1. CSi₅ (space group #115): r2SCAN meta-GGA density of states within about 0.4 eV of the Fermi level 0.040 states/eV per atom
2. perovskite CaMoO₃, In_Mo, 1 in 8: HISS density of states within about 0.4 eV of the Fermi level 0.156 states/eV per atom
3. TaNi3 (space group Pm-3n), neutral Ta vacancy, 32-atom cell: DFT (PBEsol) density of states within about 0.4 eV of the Fermi level 0.951 states/eV per atom
4. beryllium nickel silicide (BeNi₂Si) (space group #123), V_Si×, 32-atom cell: HSE06 hybrid DFT density of states within about 0.4 eV of the Fermi level 0.347 states/eV per atom
5. zirconium cobalt arsenide (Zr₆CoAs₂) (space group #157), V_Zr× (13-fold site), 27-atom cell: r2SCAN+rVV10 density of states within about 0.4 eV of the Fermi level 0.845 states/eV per atom
6. iridium indium selenide (Ir₄InSe₈) (space group #216): DFT (PBEsol) density of states within about 0.4 eV of the Fermi level 0.503 states/eV per atom, shear modulus (Hill average) 19.73 GPa, Young's modulus (Hill average) 53.98 GPa, elastic constant C11 86.10 GPa, elastic constant C12 59.46 GPa, elastic constant C44 25.66 GPa
7. C₂MoSiTi₂ (space group #186): r2SCAN+SOC density of states within about 0.4 eV of the Fermi level 0.337 states/eV per atom
8. scandium nickel silicide (ScNi₆Si₆) (space group #191): r2SCAN meta-GGA density of states within about 0.4 eV of the Fermi level 0.468 states/eV per atom
9. InCoF6 (space group R-3), neutral In-on-Co antisite, 32-atom cell: r2SCAN meta-GGA (remark: doubtful: the cells may differ in a second way, such as a distortion that only some of them made, so their differences needn't come from the stated change) density of states within about 0.4 eV of the Fermi level 0.042 states/eV per atom
10. Ba₂SrPd₄Bi₃ intermetallic (space group #21): rev-vdW-DF2 density of states within about 0.4 eV of the Fermi level 0.502 states/eV per atom
11. Hf₄S₃Se₃Te₂ (space group #8), Cl_Se (site 2 of 3), 1 in 6: rVV10 density of states within about 0.4 eV of the Fermi level 0.287 states/eV per atom
12. Y3Rh2AgIn3 (space group P-62m), Pb substituting for In, 11.1% Pb: optB88-vdW density of states within about 0.4 eV of the Fermi level 0.617 states/eV per atom
13. AlB2-type HfB2 (space group P6/mmm): HSE06 hybrid DFT density of states within about 0.4 eV of the Fermi level 0.082 states/eV per atom
14. Pd₅Al₃ intermetallic (space group #55), Ni_Al (8-fold site), 1 in 12: optB86b-vdW density of states within about 0.4 eV of the Fermi level 0.298 states/eV per atom
15. NbMo5 (space group C2/m), neutral Mo vacancy (site 3 of 3), 36-atom cell: HSE06 hybrid DFT density of states within about 0.4 eV of the Fermi level 0.529 states/eV per atom
16. corundum-type O₃Ti₂, F_O, 16.7% F: DFT (PBEsol) density of states within about 0.4 eV of the Fermi level 0.427 states/eV per atom
17. Cu (space group Fm-3m): HSEsol density of states within about 0.4 eV of the Fermi level 0.247 states/eV per atom
18. Au2In3Sn (space group P-4m2), neutral In vacancy (site 1 of 3), 24-atom cell: r2SCAN meta-GGA density of states within about 0.4 eV of the Fermi level 0.327 states/eV per atom
19. Y₃RhAl₃Sn₂ intermetallic (space group #157): DFT (PBEsol) density of states within about 0.4 eV of the Fermi level 0.344 states/eV per atom
20. Mo₃S₃Se₅Ta (space group #156): rev-vdW-DF2 density of states within about 0.4 eV of the Fermi level 0.241 states/eV per atom
21. yttrium rhodium gallium germanide (Y₂Rh₃GaGe₄) (space group #115), In_Ga, 1 in 4: DFT (PBEsol) density of states within about 0.4 eV of the Fermi level 0.468 states/eV per atom
22. AsScSeY (space group #160): rVV10 density of states within about 0.4 eV of the Fermi level 0.476 states/eV per atom
23. D88 Si₃Ti₅: WC density of states within about 0.4 eV of the Fermi level 0.724 states/eV per atom
24. L12 MnPt3 (space group Pm-3m): HSE06 hybrid DFT density of states within about 0.4 eV of the Fermi level 0.509 states/eV per atom, spin polarisation near the Fermi level 6.80 %, largest spin moment on one atom 4.349 μB; vs measured: ordered moment 3.6 μB (for Mn, 77 K, neutron diffraction with magnetization)
25. zirconium tantalum tin selenide (Zr₂TaSnSe₈), free-standing 2D crystal: HSE06 hybrid DFT density of states within about 0.4 eV of the Fermi level 0.181 states/eV per atom
26. Au₁₂In₃Bi intermetallic (space group #38), Inᵢ×, 32-atom cell: r2SCAN meta-GGA density of states within about 0.4 eV of the Fermi level 0.268 states/eV per atom
27. Y₃Ir₇Ni₂ intermetallic (space group #12), V_Ir× (7-fold site), 36-atom cell: DFT (PBEsol) density of states within about 0.4 eV of the Fermi level 0.815 states/eV per atom
28. lanthanum palladium arsenide (La₂PdAs₂) (space group #194), As_Pd×, 30-atom cell: N12 density of states within about 0.4 eV of the Fermi level 0.331 states/eV per atom
29. lanthanum silver copper arsenide (La₂AgCu₃As₄) (space group #115), V_Cu× (4-fold site), 30-atom cell: HSE06 hybrid DFT density of states within about 0.4 eV of the Fermi level 0.137 states/eV per atom
30. strontium titanium aluminum oxide (Sr₃TiAl₂O₉) (space group #164): DFT (PBEsol) density of states within about 0.4 eV of the Fermi level 0.569 states/eV per atom
31. Y6As2PS3 (space group P-1), neutral Y vacancy (next to 3 As and 3 S), 36-atom cell: r2SCAN meta-GGA density of states within about 0.4 eV of the Fermi level 0.257 states/eV per atom
32. YB2C2 (space group P4/mbm): DFT (PBEsol) density of states within about 0.4 eV of the Fermi level 0.167 states/eV per atom